DFT results

## AuAlTe2 (space group I-42d)
r2SCAN+rVV10 results
calculated direct band gap: 0.77 eV

## K2Cd2(SO4)3 (space group P213)
HSE06 results
calculated direct band gap: 5.85 eV
calculated energy gap including spin-orbit interaction: 5.84 eV
volumetric mass density: 3.49 g/cm³
formation energy with respect to competing phases: 5 meV/atom
experiment: K2Cd2(SO4)3 (orthorhombic, P212121): density 3.7 g/cm³ (single crystal)

## Tl3In3Se2S4 (space group C2/m)
HSE06 results
calculated direct band gap: 1.52 eV

## MgPdO3 (space group P-31c)
HSE06 results
calculated direct band gap: 2.95 eV

## Sr2CaP2 (space group Cmc21)
HSE06 results
calculated direct band gap: 2.11 eV

## K3As4OBr2Cl4F7 (space group P1)
HSE06 results
calculated direct band gap: 4.65 eV
calculated energy gap including spin-orbit interaction: 4.58 eV
volumetric mass density: 2.65 g/cm³
formation energy with respect to competing phases: 20 meV/atom

## Tm3O4F (space group C2/m)
HSE06 results
remark: 4f levels left out
calculated direct band gap: 6.01 eV

## KTaSi2O7 (space group P4bm)
HSE06 results
calculated direct band gap: 5.77 eV
calculated energy gap including spin-orbit interaction: 5.65 eV

## delafossite AgRhO2
r2SCAN results
calculated direct band gap: 1.11 eV

## V2W2O11 (space group Pnma), no spin
r2SCAN+U results
calculated direct band gap: 2.69 eV

## CaCdO2 (space group R-3m)
HSE06 results
calculated direct band gap: 3.98 eV
experiment: Cd0.5Ca0.5O (alloy, Fm-3m): optical gap 2.83 eV

## Ca7Sn2Bi2 (space group R-3m)
HSE06 results
calculated direct band gap: 1.35 eV

## Cs2PbTe4 (space group Pnma)
r2SCAN+rVV10 results
calculated direct band gap: 1.07 eV

## Y5Bi2O6F9 (space group Aem2)
HSE06 results
calculated direct band gap: 4.82 eV

## Zn4TeO7 (space group F-43m)
HSE06 results
calculated direct band gap: 1.56 eV
calculated energy gap including spin-orbit interaction: 1.52 eV

## Ca6La6ScGa6Al6Hf6SbO48 (space group R-3)
r2SCAN results
calculated direct band gap: 2.43 eV

## TlHoS2 (space group R-3m)
HSE06 results
remark: 4f levels left out
calculated direct band gap: 3.23 eV

## Hf2TiIr3BiSb2 (space group I-4m2)
r2SCAN results
calculated direct band gap: 1.13 eV

## Si11As4 (space group F-43m)
HSE06 results
calculated direct band gap: 1.19 eV

## CsHgGaSe3 (space group C2/c)
HSE06 results
calculated direct band gap: 2.02 eV

## Pd2HfS6 (space group R-3m)
HSE06 results
calculated direct band gap: 1.22 eV

## ZrO2 (zirconium(IV) oxide) (space group P42/nmc)
HSE06 results
calculated direct band gap: 5.80 eV
experiment: ZrO2 (tetragonal, P42/nmc): smallest direct gap 5.87 eV (film, nanostructure, 5 nm layers in Al2O3 nanolaminate, Al2O3 absorption subtracted, optical transmission and reflection)

## ZnPt3O6 (space group Cmmm)
HSE06 results
calculated direct band gap: 1.28 eV
calculated energy gap including spin-orbit interaction: 1.11 eV

## Sr3SnO4 (space group I-43m)
HSE06 results
calculated direct band gap: 2.76 eV
calculated energy gap including spin-orbit interaction: 2.53 eV